{"compound": "MgGa₅O₈", "space_group": "F-43m, no. 216", "method": "vdW-DF3-opt1", "density of states within about 0.4 eV of the Fermi level [states/eV per atom]": 0.085}
{"compound": "Sc₆TeO₁₂", "space_group": "R-3, no. 148", "method": "mBEEF", "calculated widest gap near the Fermi level [eV]": 4.346, "calculated gap between filled and empty levels [eV]": 4.346}
{"compound": "NaNi2In2", "space_group": "P-1", "method": "r2SCAN+rVV10", "volume [Å³ per atom]": 19.5}
{"compound": "Sc₄C₂F₃", "space_group": "P-3m1, no. 164", "system": "two-dimensional crystal, layer number N = 1", "method": "SevenNet-l3i5 (machine-learned potential)", "remark": "doubtful: it includes the strain energy of another functional's geometry", "energy of formation [eV per atom]": -2.13}
{"compound": "V₅S₈", "space_group": "C2/m, no. 12", "method": "HSE06", "density of states within about 0.4 eV of the Fermi level [states/eV per atom]": 0.184, "spin polarisation near the Fermi level [%]": 68.14, "largest spin moment on one atom [μB]": 2.005, "experimental value": "ordered moment 1.5 μB (for V, neutron diffraction)"}
{"compound": "Mo₃S₂Se₃Te", "space_group": "Cm, no. 8", "system": "two-dimensional crystal, layer number N = 1", "method": "rev-vdW-DF2", "remark": "doubtful", "electron affinity [eV]": 3.66}
{"compound": "Nb₂Se(100) slab", "space_group": "C2/m, no. 12", "system": "thickness t = 13.9 Å", "method": "PBEsol", "density of states within about 0.2 eV of the Fermi level [states/eV per atom]": 0.528}
{"compound": "Ce₂N₂Se(10-11) slab", "space_group": "P-3m1, no. 164", "system": "thickness t = 6.1 Å", "method": "r2SCAN+D3(BJ)-ATM", "electron affinity [eV]": 1.77}
{"compound": "La₂STe₂", "space_group": "Cmc2₁, no. 36", "method": "vdW-DF3-opt1", "remark": "doubtful: it includes the strain energy of another functional's geometry", "energy of formation [eV per atom]": -1.84}
{"compound": "ZnAl₄O₇", "space_group": "C2/c, no. 15", "system": "neutral O-site vacancy (site 2 of 4), 48-atom supercell, referenced to the pure elements", "method": "HSE06", "defect formation energy [eV]": 6.14}
{"compound": "VMo₃(010) slab", "space_group": "Immm, no. 71", "system": "thickness t = 6.5 Å", "method": "r2SCAN", "work function [eV]": 4.76}
{"compound": "CsAlTe2", "space_group": "C2/c", "method": "PBE0-1/3", "calculated widest gap near the Fermi level [eV]": 4.046, "calculated gap between filled and empty levels [eV]": 4.046}